ZnPb4Se2Te3 (I-4m2, tetragonal) / r²SCAN+rVV10+SOC / average volume per atom 39 A^3/atom
ordered Ga0.75Al0.25P0.5As0.5 (Pmm2, orthorhombic), under 0.5 GPa pressure / HSE06 / average volume per atom 22 A^3/atom
ZnZrF6 (R-3) / PET-OMAD-S (machine-learned potential) / average volume per atom 16 A^3/atom
NaAgGa2S4 (I-4, tetragonal) / MACE-MPA-0+D3(BJ) (machine-learned potential) / average volume per atom 22 A^3/atom
GaAl2N3 (I-4m2, tetragonal), (001) biaxial strain, ε = -1% / PET-OMat-S+D3(BJ) (machine-learned potential) / average volume per atom 11 A^3/atom
YZr3N4 (Cmmm, orthorhombic) / r2SCAN / average volume per atom 13 A^3/atom
ordered Hg0.25Zn0.75Se0.25Te0.75 (P3m1, trigonal) / Stillinger-Weber (force field) / average volume per atom 28 A^3/atom
ordered Ge0.8Sn0.2S0.2Se0.8 (R3m, rhombohedral) / PET-MAD-S 1.6 (machine-learned potential) / average volume per atom 24 A^3/atom
TaTi3C2N2 (P-6m2, hexagonal) / r2SCAN / average volume per atom 10 A^3/atom
Na2TiF6 (P-31m, trigonal) / r²SCAN+D3(BJ)-ATM / average volume per atom 13 A^3/atom [experiment: Na2TiF6 (P-3m1): volume = 13.93 Å³/atom (diffraction)]
RbZnP (P-6m2, hexagonal) / r2SCAN / average volume per atom 26 A^3/atom
CsAlSe2 (C2/c) / PBEsol / average volume per atom 33 A^3/atom